Calculated properties

Task: estimate the r²SCAN+U result for stoiberite (V2Cu5O10).
Answer: density 4.88 g/cm³ and energy above competing phases 9 meV/atom
As measured, it has a density of 4.96 g/cm³ (stoiberite, calculated from X-ray cell).

Q: What does Boltzmann equation in PET-MAD, on a structure that the potential relaxed and DFT didn't give for KBaMg2SiAs (space group P4mm) (temperature: 300)?
A: The mean lattice thermal conductivity at 300 K by the Boltzmann equation in a learned potential is 3.48 W/(m K), the lattice thermal conductivity in its best direction at 300 K by the Boltzmann equation in a learned potential is 4.27 W/(m K), the lattice thermal conductivity in its worst direction at 300 K by the Boltzmann equation in a learned potential is 1.90 W/(m K), the ratio of the best direction's lattice thermal conductivity to the worst's at 300 K by the Boltzmann equation in a learned potential is 2.25, the mean lattice thermal conductivity with one isotope of each element at 300 K by the Boltzmann equation in a learned potential is 3.52 W/(m K) and the mean width of the phonons, as a share of their frequency, at 300 K by the Boltzmann equation in a learned potential is 1.34 %.

Q: What does r²SCAN+U give for NpLa2O4S (space group P4/mmm, No. 123)?
A: The formation energy is -3.52 eV/atom.

Q: What does r2SCAN meta-GGA give for Rh3Ti2Zr3 (space group P63/mcm, No. 193)?
A: The volume is 17.8 Å³/atom.

Q: What does HSE06 hybrid DFT give for LuNaF4 (space group P4/nbm, No. 125)?
A: The calculated band gap is 9.10 eV.

Task: estimate the r2SCAN meta-GGA result for GaMg3N (space group Pm-3m, No. 221).
Answer: ratio of the second-greatest to the greatest of the three principal plasma energies 1, share of sunlight that a flat surface absorbs 36 %, transmittance of daylight through a film 10 nm thick 57 %, plasmonic quality −ε1/ε2 at 633 nm 1.97, reflectance at 633 nm 79 % and contrast of the reflectance between polarisations at 633 nm 0 points

Task: estimate the r2SCAN meta-GGA result for Ti2Hf3B8N (space group P-6m2, No. 187).
Answer: resistivity at 300 K 11.4 μΩ cm

Q: What does HSE06 hybrid DFT give for Tm2ZnO2Cl4 (space group P-3m1) (remark: 4f levels left out)?
A: The calculated least direct gap is 5.89 eV.

Q: What does r²SCAN+U give for MnNiMgF6 (110) (space group P42nm, No. 102)?
A: The surface energy is 0.68 J/m2.

Q: What does r²SCAN+rVV10 give for Sr4Sb2Se (130) (space group Pbam, No. 55)?
A: The surface energy is 0.69 J/m2.

Q: What does DFT (PBEsol) give for PdBa2 (space group I41/amd, No. 141)?
A: The formation energy is -0.38 eV/atom.

Q: What does r²SCAN+rVV10 give for MgI2 (010) (space group Ibam, No. 72)?
A: The ionization potential is 6.83 eV.

Task: estimate the r²SCANh, of the electrons alone, at long wavelengths result for TiZr3Pb4O12 (space group Pm, No. 6).
Answer: birefringence 0.066 and refractive index 2.307

Q: What does HSE06 hybrid DFT give for GeAs2 (space group P-421m, No. 113)?
A: The calculated least direct gap is 1.76 eV.
As measured, GeAs2 (Pbam) has a band gap of 1.06 eV.

Task: estimate the r2SCAN meta-GGA result for Be3IrMn2 (space group P63/mmc, No. 194).
Answer: volume 11.2 Å³/atom

Task: estimate the HSE06 hybrid DFT result for BiAcO4 (space group Cmcm, No. 63).
Answer: volume 16.0 Å³/atom

Task: estimate the DD-RSH-CAM with spin-orbit coupling result for ThOSe (space group P4/nmm, No. 129).
Answer: calculated band gap 1.49 eV
In the lab, it shows a band gap of 1.65 eV (single crystal, single-crystal optical absorption).

Q: What does r2SCAN meta-GGA give for CsNbO2F2 (space group Pc)?
A: The electronic permittivity is 3.32, the lowest optical vibration at Γ is 51 cm⁻¹, the highest vibration at Γ, with the longitudinal shift is 890 cm⁻¹ and the mean frequency of the polar vibrations is 126 cm⁻¹.

Task: estimate the r²SCAN+U result for RhCrBi2O6 (space group R3, No. 146).
Answer: shear modulus 64 GPa and Young's modulus 168 GPa

Task: estimate the r2SCAN meta-GGA result for Al2CrV (space group Fm-3m, No. 225).
Answer: magnetic moment 0.12 μB/atom

Q: What does r²SCAN+rVV10 give for Ir2CoS4 (space group Fd-3m, No. 227)?
A: The largest atomic moment is 2.14 μB, the magnetisation is 0.00 T and the lead of parallel spins over the best other order is -82 meV per magnetic atom.

Q: What does phonons alone in r²SCAN, at 300 K give for L12 Ni3Ge (space group Pm-3m)?
A: The mean free path of electrons at 300 K in r2SCAN, with any correction for spin-orbit coupling is 10.3 nm and the phonon-limited resistivity at 300 K is 37.79 μΩ cm.

Q: What does r2SCAN meta-GGA give for Al10NiMgTl2F36 (space group P-1, No. 2)?
A: The density is 3.94 g/cm³.

Task: estimate the r²SCAN+rVV10 result for ordered ZnGa0.5Al0.5 (space group R-3m, No. 166).
Answer: magnetic moment 0.00 μB/atom

Task: estimate the r²SCAN+rVV10 result for In3BiTe4 (space group I4/mmm, No. 139).
Answer: formation energy -0.32 eV/atom

Q: What does r2SCAN meta-GGA give for triclinic WO3 (space group P-1, No. 2)?
A: The volume is 13.4 Å³/atom.
Measurements on it find a volume of 13.19 Å³/atom (diffraction).

Task: estimate the DFT (PBEsol) result for CrTaGe (space group P-62m, No. 189).
Answer: bulk modulus 227 GPa

Task: estimate the HSE06 hybrid DFT result for ordered In0.75Ga0.25N (space group Cm, No. 8).
Answer: volume 14.4 Å³/atom

Q: What does Meep, on r²SCAN give for Rh2Bi2O7 pyrochlore (gap: HSE06, wavelength: 248, period: 100, width: 30, height: 150)?
A: The wire-grid extinction ratio at 248 nm is 44.5 dB and the wire-grid transmittance at 248 nm is 40 %.

Task: estimate the phonons at Γ and the response to a field (r²SCAN+rVV10) result for sulvanite-type VCu3Te4 (temperature: 300, bands: hse06, carriers: electrons, doping: 19).
Answer: static permittivity, as AMSET was given it 11.4 and polar phonon's effective energy 13 meV

Task: estimate the PBEsol, with the gap widened to HSE06's result for Sn2Rb2S3 (space group I213, No. 199).
Answer: electronic permittivity with the gap widened to HSE06's 4.9 and static permittivity with the gap widened to HSE06's 9.4

Q: What does r²SCAN+rVV10 give for CsCl-type KI?
A: The density is 3.62 g/cm³, the energy above competing phases is 41 meV/atom and the cohesive energy is 2.84 eV/atom.
When KI (Fm-3m) is measured, the density is 3.115 g/cm³ and the cohesive energy is 125.1 kcal/mol.